PBE+D3(BJ) predicts that Sb substituting for Se in Cd2SSe (R3m) (14.3% Sb) (remark: doubtful: the moment doesn't fit the electron count, so bands are partly filled on this k-mesh) has a total magnetization of the cell of 0.866 Bohr magnetons and a largest local spin magnetic moment μ_spin of 0.381 Bohr magnetons.

r2SCAN+rVV10 gives a sheet of GeCrTe3 (R-3) (2 layers) a largest local spin magnetic moment μ_spin of 3.315 Bohr magnetons.

revPBE gives a (11-20)-oriented surface of Ga2PAs (P3m1) (7.8 Å film) an IP of 5.20 eV.

PBEsol gives La4N3HF2 (Pm) an E_f of -2.05 eV atom⁻¹.

r2SCAN+SOC predicts that a (11-20)-oriented slab of HfZr (about 10 Å thick, with Ga for the outermost Hf) has a D(E) averaged from about 0.2 eV below to about 0.2 eV above EF of 1.169 states/eV per atom.

PBEsol predicts that a (111)-oriented surface of L12 FeNi3 (Pm-3m) (8.1 Å film) has a mean nearest-neighbor separation of 2.416 Å, a slab thickness between the outermost nuclei of 5.978 Å and a min. internuclear distance of 2.393 Å.

PBE gives a neutral Cu vacancy in Pt3CuAl4 (R3) (32-atom cell) (remark: doubtful) a D(E) averaged from about 0.4 eV below to about 0.4 eV above EF of 0.186 states/eV per atom.

PBE+D3(BJ) predicts that a (11-20)-oriented surface of Cs2SnF6 (cesium hexafluorostannate(IV)) (P-3m1) (12.6 Å film) (remark: doubtful: it includes the strain energy of another functional's geometry) has a surface energy γ of 0.43 J/m^2.

rev-vdW-DF2 predicts that the (11-20) surface of TaWN2 (P-6m2) (7.2 Å film) has an E_vac − EF of 4.83 eV.

r²SCAN predicts that S_i^{0} in rock-salt magnesium monosulfide (32-atom cell, Mg-rich) (remark: doubtful: the cell, or its vacuum, may be too small for this result) has a formation enthalpy of 6.14 eV.

r²SCAN predicts that a (010)-oriented surface of SnSi2 (Imm2) (18.4 Å film, hydrogen-capped) has an IP of 4.55 eV.

MACE-MPA-0 (machine-learned potential) predicts that a (100)-oriented surface of InGaP2 (Pmn2_1) (6.0 Å film) has a surface energy γ of 0.62 J/m^2.

SevenNet-l3i5 (machine-learned potential) gives Si3Ge5 (P-43m) a cell volume per atom of 22.3 Å³/atom.

r2SCAN+D3(BJ) predicts that A7 elemental phosphorus (remark: doubtful: differences from other cells or methods may come from unequal k-meshes, smearings or other settings) has an elastic stiffness coefficient c44 of 106.3 GPa.

PBEsol predicts that La_Y in C15 YRh2 (25% La) has a lattice parameter a of 7.480 Å, an average nearest-neighbor distance at the 16-coordinate dopant site of 3.151 Å and a volume change per atom of 1.568 %.

LDA predicts that Se_Au^{0} in SrAu2Se4 (I4_1/a) (28-atom cell, from the pure elements) has a formation enthalpy of 0.97 eV.

PBE predicts that WMo (Pmmm) has a D(E) averaged from about 0.2 eV below to about 0.2 eV above EF of 0.526 states/eV per atom.

r2SCAN+rVV10 predicts that a two-dimensional structure of rhombohedral moly disulfide (4 layers) (remark: doubtful) has an IP of 5.38 eV. When MoS2 (2H monolayer, P63/mmc) is measured, the ionisation energy is 6.02 eV (monolayer, UPS).

BLYP predicts that Cs4HFI2 (Cmmm) has an electron band mass of 0.56 mₑ.

revPBE gives KRbCrF6 (F-43m) a largest local spin magnetic moment μ_spin of 1.678 Bohr magnetons.

r²SCAN predicts that a (0001)-oriented surface of dhcp aluminium (P6_3/mmc) (16.2 Å film) has a D(E) averaged from about 0.2 eV below to about 0.2 eV above EF of 0.442 states/eV per atom.

PBEsol predicts that V_Mg^{0} in B4 magnesium monoxide (36-atom cell, Mg-rich) (remark: doubtful: it includes the strain energy of another functional's geometry) has a formation enthalpy of 8.97 eV.

PBEsol predicts that CrMoCN (P-6m2) has an E_f of -0.36 eV atom⁻¹.

LDA gives Zn_Al (next to 1 As and 3 P) in Al2PAs (R3m) (under -1.2% of biaxial strain in the (0001) plane ({111} on the underlying cubic axes), 1 in 14) a computed widest gap in the density of states around EF of 1.189 eV and a computed HOMO-LUMO energy gap ΔEHL of 0.000 eV.

PBE gives Mg4SnSi3N8 (P3m1) a computed E_gap of 0.87 eV.

PBE predicts that Sr2AgO4 (I4/mmm) has a cell volume per atom of 15.0 Å³/atom.

LDA predicts that a (0001)-oriented surface of hexagonal close-packed elemental lead (5.8 Å film) has a D(E) averaged from about 0.2 eV below to about 0.2 eV above EF of 0.486 states/eV per atom.

PBE gives Al_Si in MnP-type nickel monosilicide (1 in 16) a ΔE_sub of -0.10 eV.

revPBE+D3(BJ) predicts that V_O^{0} (site 2 of 3) in GeSi3O8 (Cmmm) (24-atom cell, from the pure elements) (remark: doubtful: it includes the strain energy of another functional's geometry) has a formation enthalpy of 5.18 eV.

PBEsol predicts that ScAlP2 (P3m1) has a K0 of 73 GPa.

PET-OMAD-S (machine-learned potential) gives a (001)-oriented surface of B1 lead monoselenide (12.4 Å film) a surface energy γ of 0.20 J/m^2.

PBE gives SbGe2 (P2) an E_f of 0.22 eV atom⁻¹.